Computed values

Formula, Symmetry, System, Method, Remark, Result, experimental value
NaBeAs, P63/mmc, -, PBEsol, -, formation energy from the elements -0.38 eV/atom, -
monoclinic Al4PAs3, C2/m, -, r²SCAN, -, average distance from Al to its 6 nearest neighbors 2.604 Å, -
In4N2PAs, I-4, "+3% biaxial strain in the (001) plane, other dimensions held", r²SCAN, -, mean nearest-neighbour (NN) spacing 2.336 Å; shortest center-to-vertex distance in the In coordination polyhedron 2.236 Å; maximum distance from In to its first-shell neighbors 2.242 Å, -
hexagonal ZnMg3, P-6m2, -, HISS, -, mean atomic volume 20.8 A^3/atom, -
rhombohedral Sn2Cd3SeTe4, R-3m, -, r2SCAN+rVV10, doubtful, D(E) averaged from about 0.2 eV below to about 0.2 eV above EF 0.173 states/eV per atom, -
tetragonal NaGaGeSe4, I-4, -, LDA, -, mean atomic volume 26.0 A^3/atom, -
monoclinic IrRhPt10, C2/m, (001) in-plane biaxial strain of +1.5%, HSE06, -, calculated energy band gap 0.00 eV, -
tetragonal Mg2Sc2N2SO, I4/mmm, -, r²SCAN, -, calculated energy band gap 1.27 eV, -
cubic MgY3S, Pm-3m, -, SCAN+rVV10, -, mean atomic volume 28.4 A^3/atom, -
trigonal Ca2In2S5, P-3m1, (0001) in-plane biaxial strain of +0.8%, r2SCAN+D3(BJ), -, mean atomic volume 25.1 A^3/atom, -
monoclinic LaHgHfSb3, P2_1/m, -, r²SCAN, -, "density ρ 8.838 g/cc; mean nearest-neighbour (NN) spacing 2.976 Å; lattice parameter a 8.283 Å; cell parameter along the b axis 4.239 Å; c-axis length 9.737 Å; ∠(a, c) of the conventional cell 103.9 deg", -
rhombohedral BeHgCd2S4, R3m, -, LDA, -, harmonic mean of the directional hole effective masses 0.277 mₑ, -
SrIn2O4, Ama2, -, PBEsol, -, mean atomic volume 17.3 A^3/atom, SrIn2O4 (Pnma): volume = 13.10 Å³/atom (diffraction)
K2NiF4-type Ba2ZrO4, -, -, TASK, -, calculated minimum direct band gap 4.388 eV, -
trigonal MgHg2ZnS4, P3m1, -, r²SCAN, -, mean atomic volume 23.5 A^3/atom, -
SrLi2GeS2Se2, C2, -1% biaxial strain in the (001) plane, r²SCAN, -, εs 9.6, -